DFT results

| Compound | Space group | System | measured | Functional | Remark | Result |
|---|---|---|---|---|---|---|
| Bi$_{2}$SnSr$_{2}$ | Immm | - | - | PBEsol | - | calculated bandgap energy 0.00 eV |
| AlTi$_{3}$ | P6$_{3}$/mmc | - | a = 5.782, c = 4.629 Å (α2, D0_19), density = 4.2 g/cm³ | r²SCAN | - | cell length a 5.746 Å; unit cell dimension c 4.631 Å; D$_{calc}$ 4.278 g cm⁻³; avg. NN distance r$_{NN}$ 2.809 Å; distance from titanium to the closest atom in its first coordination shell 2.804 Å; longest Ti–X distance (X = first-shell neighbor) 2.942 Å |
| Al$_{3}$Ni$_{2}$Ru$_{4}$Ti$_{2}$Si | I4mm | under biaxial strain of -1% in the (001) plane | - | r²SCAN | - | cell length a 4.227 Å; unit cell dimension c 17.39 Å; D$_{calc}$ 7.763 g cm⁻³; avg. NN distance r$_{NN}$ 2.527 Å; distance from aluminum to the closest atom in its first coordination shell 2.516 Å; longest Al–X distance (X = first-shell neighbor) 3.021 Å |
| Nb5Mn | Cmmm | - | - | TM | - | average DOS within approximately ±0.2 eV of the Fermi level 0.989 states/eV per atom |
| LuSiNO2 | Imma | on the lattice of LuTiNO2 | - | B1WC | - | onset energy of strong light absorption (abs. coeff. 10/μm) 4.487 eV; power reflection coefficient at 589 nm 15.60 %; index of refraction at 589 nm 2.306; optical constant k at λ = 589 nm 0.000; index of refraction at 193 nm 2.850; optical constant k at λ = 193 nm 0.959 |
| Ta$_{6}$V$_{2}$HfC$_{6}$ | Immm | under biaxial strain of -1.2% in the (010) plane | - | r²SCAN | - | calculated bandgap energy 0.00 eV |
| Ta$_{2}$NaCsO$_{6}$ | Amm2 | - | - | PBEsol | - | lowest zone-center optical phonon frequency (negative if imaginary) 48.49 1/cm; mean electronic dielectric constant ε$_{∞}$ 5.471; static refractive index n(0) averaged over directions 2.339 |
| Pb3SSeTe | C2/m | -2.4% biaxial strain in the (100) plane | - | r²SCAN+rVV10 | - | directionally averaged hole effective mass (harmonic mean) 0.124 m0; elastic strain energy 7.335 meV atom⁻¹; avg. in-plane stress (+ = tension) -1.681 GPa |
| Zn$_{7}$W | Fm-3m | - | - | HSE06 | - | average DOS within approximately ±0.2 eV of the Fermi level 0.185 states/eV per atom |
| NiPtFeMn | Pmmm | - | - | PET-OMat-S (machine-learned potential) | - | mean atomic volume 11.9 A^3/atom |
| Sn$_{2}$InNi$_{2}$ | P3m1 | - | - | HSE06 | doubtful: it includes the strain energy of another functional's geometry | formation enthalpy -0.17 eV atom⁻¹ |
| PtCrHf$_{2}$ | P4/mmm | - | - | HSE06 | - | net magnetic moment μ 0.26 Bohr magnetons per atom |
| PdF2 | Fm-3m | - | - | vdW-DF2 | - | average DOS within approximately ±0.2 eV of the Fermi level 2.146 states/eV per atom; mean carrier speed at the Fermi energy 1.425 10⁵ m/s; E − E$_{rutile}$ 205.0 meV atom⁻¹ |
| MoSnS$_{4}$ | Pmma | under biaxial strain of -0.8% in the (010) plane | - | rev-vdW-DF2 | - | average DOS within approximately ±0.4 eV of the Fermi level 0.338 states/eV per atom; elastic strain energy 1.284 meV atom⁻¹; avg. in-plane stress (+ = tension) -1.125 GPa |
| L12 Pd3Sn | Pm-3m | -3% biaxial strain in the (111) plane | - | PBEsol+DMFT | - | largest local d moment surviving at long times in the paramagnet 0.000 μ_B; maximum instantaneous local moment of a d shell 0.673 μ_B; quasiparticle mass enhancement 1.025 |
| stannite-type SnHgCu$_{2}$Se$_{4}$ | - | under biaxial strain of -1% in the (001) plane | unstrained SnHgCu2Se4 (I-42m): volume = 24.25 Å³/atom (diffraction) | PBEsol | - | mean atomic volume 24.1 A^3/atom |